First-principles data

BEEF-vdW gives potassium metaborate (space group R-3c) a ΔH_f of -2.33 eV atom⁻¹. In the lab, KBO2 (R-3c) shows a formation enthalpy of -981.6 kJ/mol (298.15 K).

evGW0 gives gallium arsenide (r²SCAN-relaxed geometry) a calculated minimum vertical gap between the valence and conduction bands of 1.54 eV. Experimentally, GaAs (F-43m) has a band gap of 1.43 eV (sphalerite, at Γ).

HSE06 predicts that CaMg₂Bi₂ (space group P-3m1) (cell and ions relaxed in r2SCAN+rVV10) has a calculated E_g of 1.12 eV.

r2SCANh gives Ruddlesden-Popper Ba₃Zr₂S₇ (space group P4₂/mnm) a lattice parameter along the a axis of 7.118 Å and a length of lattice vector c of 25.430 Å. Experiment gives Ba3Zr2S7 (P42/mnm) a = 7.079, c = 25.437 Å (n=2 Ruddlesden-Popper, with octahedral rotation, single crystal, single-crystal X-ray diffraction).

revPBE predicts that RbPb2Br5 (space group I4/mcm) has a ΔH_f of -1.14 eV atom⁻¹.

r2SCAN+D4 predicts that zinc oxide has an elastic constant C33 of 222 GPa, an elastic constant C44 of 37.4 GPa and an elastic constant C66 of 39.7 GPa. Measurements on it find a C33 of 209.5 GPa (wurtzite, 298 K), a C44 of 42.47 GPa and a C66 of 44.3 GPa (hexagonal, class 6mm).

LDA predicts that lanthanum nickel carbide (space group Amm2) has a cell volume per atom of 13.2 A^3/atom.

r2SCAN0 gives GdCd₄O(BO₃)₃ (space group Cm) (r²SCAN-relaxed geometry) a calculated minimum vertical gap between the valence and conduction bands of 4.87 eV.

BLYP predicts that rock-salt magnesium sulfide has a cell volume per atom of 18.5 A^3/atom. When it is measured, the volume is 17.61 Å³/atom (diffraction).

DD-RSH-CAM with spin-orbit coupling gives Ag2WO4 (space group Pnn2) (on the HSE06 structure) a calculated minimum vertical gap between the valence and conduction bands of 4.39 eV. Experimentally, Ag2WO4 (Pnn2) has an optical gap of 3.22 eV (at an unstated temperature, on a commercial sample).

optB86b-vdW predicts that LiBO2 (space group P21/c) has a calculated minimum vertical gap between the valence and conduction bands of 5.71 eV. In experiments on LiBO2 (P21/c), the optical gap is 7.56 eV (vacuum-UV transmission cutoff).

vdW-DF-cx gives ZnAs2 (space group P21/c) a calculated minimum vertical gap between the valence and conduction bands of 0.27 eV. Experimentally, it has a band gap of 1.05 eV (monoclinic, exciton optical spectroscopy).

LDA gives B2 YMg (space group Pm-3m) a bulk modulus K of 46 GPa. In experiments on YMg (Pm-3m), the bulk modulus is 42 GPa (Voigt average from measured stiffnesses).

BEEF-vdW gives trinickel boride (space group Pnma) a ΔH_f of -0.23 eV atom⁻¹. In the lab, Ni3B (Pnma) shows a formation enthalpy of -88.9 kJ/mol, or -0.23 eV/atom (orthorhombic, 298 K).

PET-MAD (a learned potential that was trained on r2SCAN), at its own relaxed structure and not DFT's predicts that Rb2CO3 (space group P21/c) has a ΔH_f of -1.89 eV atom⁻¹. When Rb2CO3 (P21/c) is measured, the formation enthalpy is -1136 kJ/mol (298 K).

PBEsol gives Bi2Ge3O9 (space group P63/m) an isotropic shear modulus of 32.1 GPa, a tensile modulus (isotropic) of 78.7 GPa, an isotropic Poisson ratio ν of 0.228, an elastic constant C11 of 104 GPa, an elastic constant C12 of 20.0 GPa and an elastic constant C13 of 28.7 GPa.

optB86b-vdW gives gallium phosphide an isotropic shear modulus of 51.3 GPa, a tensile modulus (isotropic) of 127 GPa, an isotropic Poisson ratio ν of 0.235, an elastic constant C11 of 128 GPa, an elastic constant C12 of 55.6 GPa and an elastic constant C13 of 55.6 GPa. When GaP (F-43m) is measured, the shear modulus is 56.5 GPa, the Young's modulus is 140 GPa, the Poisson's ratio is 0.31 (single crystal), the C11 is 141.4 GPa (single crystal, 300 K) and the C12 is 62 GPa (zincblende, 300 K).

optB88-vdW gives NaCl-type neodymium nitride a lattice parameter along the a axis of 5.157 Å. Experimentally, it has a = 5.132 Å (powder).

BEEF-vdW predicts that RbCuZrSe₃ (space group Cmcm) has a cell volume per atom of 26.6 A^3/atom.

PBE+D3 gives Mn₃Al₂Si₃O₁₂ (space group Ia-3d) (remark: D3 may have made this false; in its own antiferromagnetic order) a net spin moment of 0.00 Bohr magnetons per atom.

BEEF-vdW gives CsTbCdSe₃ (space group Cmcm) a lattice parameter along the a axis of 4.341 Å, a lattice parameter b of 16.438 Å and a length of lattice vector c of 11.293 Å. In the lab, it shows a = 4.261, b = 15.832, c = 11.11 Å (153 K, diffraction, on the paper's own axes).

BEEF-vdW, with its ensemble's spread predicts that σ-Ta2Al (space group P42/mnm) has a ΔH_f of -0.25 eV atom⁻¹. Experimentally, Ta2Al (P42/mnm) has a formation enthalpy of -34.2 kJ/mol (298 K, Knudsen effusion mass spectrometry).

vdW-DF-cx gives cadmium antimonide (space group Pbca) a bulk modulus K of 46 GPa.

BLYP predicts that lutetia (space group Ia-3) has a lattice parameter along the a axis of 10.540 Å. When it is measured, a = 10.391 Å.